Computed values

gallium telluride (GaTe), 2D sheet | HSE06@PBE | IP 5.67 eV
orthorhombic ordered Sn0.25Si0.75 (#42) | DFT-LDA | average volume per atom 23.8 Å^3/atom
monoclinic zinc tetraphosphide (ZnP4) (#14) | DFT-LDA | ΔH_f -0.12 eV atom⁻¹
L10 MnPd (P4/mmm) | DFT-LDA (remark: not the ground state) | avg. Fermi velocity v_F 4.959 10⁵ m/s | spin polarisation in the vicinity of the Fermi level -42.28 % | highest spin moment of any atom 3.769 Bohr magnetons; vs experimental value: MnPd (CuAuI type, P4/mmm): ordered moment 4.4 μB (for Mn, 298 K, neutron diffraction)
AgCrS2 (R3m) | DFT (PBE) | ΔH_f -0.48 eV atom⁻¹
orthorhombic aluminum antimonide (AlSb) (#59), -1.6% biaxial strain parallel to (100) | WC | mean density of states in a window of roughly ±0.2 eV centred on E_F 0.484 states/eV per atom | avg. Fermi velocity v_F 7.074 10⁵ m/s
orthorhombic AgNa4Cl5 (#71), under uniaxial strain of -1% in the [010] direction | PET-OMat-S (machine-learned potential) | average volume per atom 22.8 Å^3/atom
rhombohedral lanthanum aluminate (#167) | AM05 | ΔH_f -3.35 eV atom⁻¹; vs experimental value: formation enthalpy -3588 kJ/mol for La2Al2O6 (298 K)
B2 YRh (Pm-3m) | PET-OMAD-S (machine-learned potential) | average volume per atom 19.3 Å^3/atom; vs experimental value: volume 19.77 Å³/atom (diffraction)
ordered NbSe1.5S0.5, 2D sheet | DFT (PBEsol) | work function Φ 5.71 eV
monoclinic KSbSe2 (#13) | DFT (PBE) | conduction-band effective mass 0.39 m0
h-boron nitride (#194), under uniaxial strain of +1.6% in the [1-100] direction | rev-vdW-DF2 (remark: without LO-TO splitting) | highest optical phonon frequency at Γ 1323 cm⁻¹; vs experimental value: unstrained BN (hexagonal, AA' stacking, P63/mmc): highest zone-centre phonon 1366 cm⁻¹ (Raman spectroscopy)